alpha-PtTi, +2% (100) biaxial strain / r2SCAN meta-GGA / cell length a 4.526 Å / b-axis lattice constant 2.818 Å / length of lattice vector c 4.954 Å / ρ_calc 12.77 g/cm3 / mean NN distance 2.723 Å / smallest first-neighbour distance of platinum 2.723 Å [lab value: PtTi (Pmma): a = 4.592, b = 2.761, c = 4.838 Å (powder, on the paper's own axes)]
Cu4NiS7Si2 in C2, 1.5 GPa / DFT (PBEsol) / mean density of states in a window of roughly ±0.4 eV centred on EF 0.451 states/eV per atom / spin polarisation of the electronic states near the Fermi level -15.80 % / largest local spin magnetic moment μ_spin 0.636 μ_B
Ag3In2 in P-3m1 / MS2 / mean density of states in a window of roughly ±0.2 eV centred on EF 0.263 states/eV per atom
NaLiSc2S4 in P3m1, -1.5% biaxial strain in the (0001) plane / r2SCAN meta-GGA / electron effective mass m* 0.78 m_e